Computed values

HSE06@PBE run on CdHgBr4 (P-4m2, No. 115) finished: calculated smallest valence-to-conduction band gap at the same k-point = 2.785 eV
B3LYP run on Ti2Pt2GeSi (P-4m2, No. 115), biaxially strained by +0.75% in the (001) plane finished: calculated smallest valence-to-conduction band gap at the same k-point = 2.064 eV
DFT-PBE run on Se (P3121, No. 152) finished: calculated smallest valence-to-conduction band gap at the same k-point = 0.469 eV [measured: smallest direct gap 1.95 eV (at an unstated temperature)]
mBJ run on HfZr3O8 (P1), +3% uniaxial strain along [001] finished: calculated smallest valence-to-conduction band gap at the same k-point = 4.878 eV
DFT-HSE06 run on chalcostibite CuSbS2 finished: calculated smallest valence-to-conduction band gap at the same k-point = 1.708 eV [measured: smallest direct gap 1.41 eV (orthorhombic chalcostibite, powder, UV-VIS-NIR diffuse reflectance)]
rSCAN run on ScCu2InO4 (C2/m), +1% biaxial strain in the (010) plane finished: calculated smallest valence-to-conduction band gap at the same k-point = 1.520 eV
DFT-PBE run on LaSbO3 (P21/m), on the lattice of LaAsO3 finished: calculated smallest valence-to-conduction band gap at the same k-point = 1.353 eV
GLLB-SC run on GeSi3O8 (Pmmm, No. 47), biaxially strained by +1.6% in the (001) plane finished: calculated smallest valence-to-conduction band gap at the same k-point = 6.005 eV
DFT-r2SCAN run on AlSi2NbO8 (I-4m2) finished: calculated smallest valence-to-conduction band gap at the same k-point = 3.975 eV
PBEsol0 run on Ga5ScN6 (R3) finished: calculated smallest valence-to-conduction band gap at the same k-point = 4.112 eV
r2SCAN+rVV10 run on HfGeSn3S5Se5 (P3m1, No. 156) finished: calculated smallest valence-to-conduction band gap at the same k-point = 0.689 eV
DFT-PBE run on TaVO5 (Pmm2, No. 25) finished: calculated smallest valence-to-conduction band gap at the same k-point = 1.183 eV